Calculated properties

| crystal | symmetry | case | functional | remark | average volume per atom [Å3/atom] | observed |
|---|---|---|---|---|---|---|
| BiRuO$_{3}$ | R3c | - | DFT (r2SCAN) | - | 12 | - |
| SrPbTi2O6 | I-42m | at 8 GPa | DFT (PBEsol) | - | 11 | - |
| HfMoPt$_{8}$ | P-1 | [001] axis strained uniaxially by -2.4% | PET-MAD-S 1.6 (machine-learned potential) | - | 16 | - |
| bcc Zr | - | - | PET-OMAD-S (machine-learned potential) | - | 22 | volume 23.72 Å³/atom (diffraction) |
| HfZrTi$_{2}$O$_{8}$ | Pmm2 | - | MACE-MPA-0+D3(BJ) (machine-learned potential) | - | 11 | - |
| In2Ga2AsP3 | Imm2 | at 0.5 GPa | SevenNet-l3i5 (machine-learned potential) | - | 21 | - |
| HgCd3S3Te | Cm | - | Stillinger-Weber (force field) | - | 27 | - |
| CsCl-type VFe | - | - | SCAN | doubtful | 13 | volume 12.32 Å³/atom (diffraction) |